Calculated properties

compound, symmetry, system, theory, remark, computed energy gap [eV], expt.
ordered LiTa0.5Nb0.5O3, R3, -, PW91, -, 3.52, -
CoSbS, P213, "uniaxially strained by -1.5% along [001], zero transverse strain", PBE0, "doubtful: the step to a band edge, which was taken from another method's bands, may not hold here", 2.18, "unstrained CoSbS (pararammelsbergite type, Pbca): band gap = 0.5 eV (thermal gap, from data above 600 K, resistivity vs temperature)"
2H-WSe2, -, -, PBEsol, -, 0.95, "band gap = 1.32 eV (layered bulk crystal, scanning tunnelling spectroscopy)"
ordered CGe0.5Si0.5, C2/m, at a pressure of 6 GPa, TPSS, -, 0.00, -
AuTlMn3O8, Cm, -, PBEsol, -, 0.00, -
CdSnO3, R-3, in the MnSnO3 lattice, PBEsol, -, 1.48, "unstrained CdSnO3 (ilmenite, R-3): band gap = 3.07 eV"
Cs2NaPb3I9, P-3m1, -, HSE06, -, 2.01, -
W4SeTe7, P3m1, -, PBEsol, -, 0.62, -
SnSc2Se2Te2, -, nanosheet, HSE06, -, 0.19, -
AlBNP, P-6m2, at 4 GPa, PBE+D3(BJ), -, 0.64, -
Sc4Y3N7, C2/m, in the Sc4In3N7 lattice, HSE06, -, 0.80, -
SnPtS2Se2, -, "nanosheet, biaxial strain ε∥ = +0.8%", HSE06, "doubtful: the k-points may have missed a band edge, or a crossing of bands", 1.63, -
vacancy-ordered double perovskite Rb2WCl6, -, -, PW91, -, 0.00, -
PtAg6CuAl8, Pmmm, in the PtNi6CuAl8 lattice, LDA, -, 0.00, -
TiSSe, P3m1, in the SnSSe lattice, HSE06, -, 0.92, -
CdZn3S2Se2, P3m1, at 6 GPa, LDA+U, -, 0.66, -
HfTi4N5, Immm, -, LDA, -, 0.00, -
Ta5As6, P63/mcm, in the Ta5P6 lattice, PBE, -, 0.00, -
LaIr5, P6/mmm, on the lattice of LaNi5, PBE, -, 0.00, "unstrained LaIr5 (D2d, P6/mmm): band gap = 0 eV (a metal, no gap)"
Ti2SiO, Cmmm, -, PBE, -, 0.00, -
InAlO3, P63/mmc, in the LuAlO3 lattice, HSE06@PBE, -, 3.64, -
AgYS2, R-3m, -, PBEsol, -, 1.86, -
CoNi3Ge2Si2, Pm, (001) in-plane biaxial strain of -0.75%, LDA, -, 0.00, -
Pd3Ge2, P-6m2, in the Ni3Ge2 lattice, PBE, -, 0.00, -
Cs3Sb, P63/mmc, -, r²SCAN, -, 0.00, Cs3Sb (cubic): band gap = 1.6 eV
PtSe2, P63/mmc, -, PBE+D3(BJ), -, 0.00, "PtSe2 (1T, P-3m1): band gap = 0.62 eV (film, bilayer, scanning tunneling spectroscopy)"
HfZr4WN6, Pm, -, AM05, -, 0.00, -
SnZnO2, Pm, at a pressure of 0.5 GPa, r2SCAN+D3(BJ), -, 0.76, -
ordered Cs0.5Rb0.5PbI3, P4/mmm, at a pressure of 4.5 GPa, PBE, -, 0.64, -
ordered CdSi0.5Ge0.5O3, R3, -, LDA, -, 2.19, -
Ba2ZrSnO6, Fm-3m, at 6 GPa, GW (G0W0 from PBE), -, 6.19, "BaZr0.5Sn0.5O3 (alloy, Pm-3m) at ambient pressure: band gap = 4.2 eV (UV-vis diffuse reflectance at room temperature)"
ordered Ga0.5Al0.5As, P3m1, (0001) in-plane biaxial strain of +2.4%, HSE06@PBE, -, 1.33, -